Computed values

With LDA (VWN), we obtain for Ti3Ta2NbC6 in P2/m, no. 10 (remark: doubtful: it includes the strain energy of another functional's geometry) an alloy formation enthalpy from the P2/m parent compounds TiTaC2 and TiNbC2 of -1.332 meV per atom.

Calculations on the (10-10) surface of Mg5In in P-62m (4.8 Å film) with PET-OMAD-S (machine-learned potential) yield a surface energy per unit area of 0.75 J/m^2.

Calculations on a sheet of graphite (C) in P63/mmc (1 layer) with r2SCAN (remark: doubtful) yield a work function of 4.30 eV. In the lab, C (graphene, P63/mmc) shows a work function of 4.34 eV (monolayer, film).

Calculations on a GdFeO3-type barium zirconium trisulfide(100) slab (14.2 Å thick layer) with HSE06@PBE yield an ionization potential of 6.51 eV.

With PBEsol, we obtain for a neutral Na vacancy in rock-salt NaCl in Fm-3m (32-atom cell, Na-rich) a ΔEf of 5.03 eV.

Calculations on neutral Sb_Ga (site 2 of 3) in ordered Ga0.5Al0.5Sb in P3m1, no. 156 (36 atoms per supercell) with PBEsol yield an average outward relaxation of the first-neighbor shell around the defect of 0.269 Å and a maximum host-atom displacement of 0.280 Å.

With PBEsol, we obtain for neutral Vac_O (3-fold site) in HfZr2TiO8 in P-42m, no. 111 (24-atom supercell, referenced to the pure elements) a ΔEf of 5.94 eV.

With TPSS, we obtain for a GaAlO3(11-20) slab in R3m, no. 160 (7.7 Å thick layer) an ionization potential of 6.75 eV.

Calculations on a (100) film of TiO2 (about 9 Å thick, with S for the outermost O) with RPBE yield an ionization potential of 6.20 eV.

Calculations on a (001) surface slab of CuZr2 (around 11 angstroms thick, outermost zirconium swapped out for aluminum) with optB86b-vdW yield an electronic density of states near the Fermi level (within about 0.2 eV) of 0.502 states/eV per atom.

Calculations on the (110) surface of RuNiAl2 in P4/mmm (8.4 Å film) with PBE yield a surface energy per unit area of 1.94 J/m^2.

With r2SCAN, we obtain for Cl_Te (next to 2 Hf and 1 Sn) in HfSnTe4 in Imma, no. 74 (6.25% Cl substitution) (remark: doubtful: the k-mesh, or the interpolation on it, may be too coarse) an electronic density of states near the Fermi level (within about 0.4 eV) of 0.350 states/eV per atom.

With PBEsol, we obtain for N_O in alpha-PbO2-type germanium oxide (1 out of 16) a total magnetic moment per cell of 0.999 μB and a max. atomic spin moment ms of 0.550 μB.

With PBEsol, we obtain for platinum an electronic density of states near the Fermi level (within about 0.4 eV) of 1.506 states/eV per atom, a direction-averaged Drude plasma frequency of 8.806 eV and a ⟨ρλ⟩ (orientational average) of 3.491 10⁻¹⁶ Ω m². Measurements on it find a plasma energy of 5.1 eV.

With PBE0@PBE, we obtain for diaspore (HAlO2) in Pnma, no. 62 a theoretical minimum vertical band gap of 8.626 eV.

With LDA, we obtain for MgO in P42/mnm a hole effective mass (harmonic mean over directions) of 1.850 m0.

With PBEsol, we obtain for Sr2Ni2SiGe in Pmm2, no. 25 a unit-cell parameter a of 4.014 Å, a lattice parameter b of 4.617 Å and a unit-cell parameter c of 6.897 Å.

Calculations on a PdSeS(010) slab in Pca2_1, no. 29 (5.9 Å thick layer) with PBEsol yield a theoretical minimum vertical band gap of 0.997 eV. Measurements on bulk PdSeS (alloy, Pbca) find a band gap of 0.65 eV.

With PBE+D3(BJ), we obtain for Cs3La2LuS6 in C2/m, no. 12 a hole effective mass (harmonic mean over directions) of 0.638 m0.

With PBEsol, we obtain for neutral Vac_Sr in strontium orthoplumbate in Pbam, no. 55 (28 atoms per supercell) a total magnetic moment per cell of 2 μB and a max. atomic spin moment ms of 0.284 μB.

With LDA, we obtain for a rock salt calcium monotelluride(110) slab (15.6 Å thick layer) a surface energy per unit area of 0.84 J/m^2.

With PBE, we obtain for a (100) surface slab of titanium(II) selenide (around 10 angstroms thick, outermost selenium swapped out for boron) an electronic density of states near the Fermi level (within about 0.2 eV) of 0.689 states/eV per atom, a spin polarization near the Fermi level of -18.16 % and a max. atomic spin moment ms of 0.222 μB.

Calculations on a sheet of HfTaS2Se2 in P2/m (1 layer) with PBE+D3(BJ) yield a cleavage energy Ecl of 0.51 J/m^2.

Calculations on a Na2CdSnS4(001) slab in I-42m, no. 121 (13.1 Å thick layer) with PBE yield an ionization potential of 6.07 eV.